Task: estimate the TASK result for KAsSe2 [Cc] (r2SCAN+rVV10 optimized structure).
Answer: calculated lowest direct bandgap 2.49 eV

Q: What does revPBE give for rhenium(VII) oxide [P212121] (remark: it relaxed far from the starting structure)?
A: The lattice parameter along the a axis is 5.826 angstrom, the b is 13.781 angstrom and the c-axis lattice parameter is 18.724 angstrom.
When it is measured, a = 5.448, b = 12.508, c = 15.196 Å (diffraction, on the paper's own axes).

Q: What does vdW-DF2 give for ferruccite (sodium tetrafluoroborate) [Cmcm]?
A: The lattice parameter along the a axis is 6.842 angstrom, the b is 6.235 angstrom and the c-axis lattice parameter is 6.840 angstrom.
As measured, NaBF4 (Cmcm) has a = 6.842, b = 6.272, c = 6.795 Å (293 K, synchrotron powder XRD, on the paper's own axes).

Q: What does revPBE+D3 give for Cd4As2Br3 [Pa-3]?
A: The lattice parameter along the a axis is 12.544 angstrom.
Experimentally, it has a = 12.625 Å (150 K, diffraction).